Calculated properties

| crystal | symmetry | case | functional | theoretical bandgap [eV] | measured |
|---|---|---|---|---|---|
| BaPb2MgO | P4/mmm | - | DFT-PBEsol | 0.00 | - |
| Y4Ir2AgAuC2 | I4/mmm | - | r²SCAN+SOC | 0.00 | - |
| C5H3ClN2O2 | P1 | under 2 GPa pressure | optB88-vdW | 2.02 | - |
| MgHg4S3Te2 | R3m | - | B3PW91 | 0.00 | - |
| K2VI3F | Immm | - | PBEsol+SOC | 0.00 | - |
| Co4Al3Si | Im-3m | - | r²SCAN+rVV10 | 0.00 | - |
| CsRbLiAlH6 | P3m1 | - | hybrid DFT (HSE06) | 3.64 | - |
| MoCu2Al | P63/mmc | - | HISS | 0.00 | - |
| magnesium polonide (MgPo) | F-43m | - | hybrid DFT (HSE06) | 1.84 | - |
| double perovskite Ba2CdTeO6 | - | - | hybrid DFT (HSE06) | 2.93 | Ba2CdTeO6 (I4/m): band gap 3.3 eV (powder, diffuse reflectance) |
| SiTe2 | Ibam | -1.5% biaxial strain in the (001) plane | vdW-DF-cx | 0.00 | - |
| MgBe2ZnSe4 | P-42m | - | DFT-PBEsol | 2.39 | - |
| BaMgB2O5 | C2 | under biaxial strain of -1% in the (100) plane | DFT (r2SCAN) | 5.07 | - |
| AuCuGa2Se4 | I-4 | keeping the AuCuIn2Se4 lattice | r²SCAN+D3(BJ) | 0.00 | - |
| TiS3 | Cmcm | - | HSE06+D3(BJ) | 0.93 | TiS3 (P21/m): band gap 1.3 eV |
| zinc metavanadate (ZnV2O6) | C2 | under biaxial strain of +0.75% in the (100) plane | hybrid DFT (HSE06) | 4.10 | unstrained ZnV2O6 (C2/m): band gap 2.09 eV (powder, diffuse reflectance) |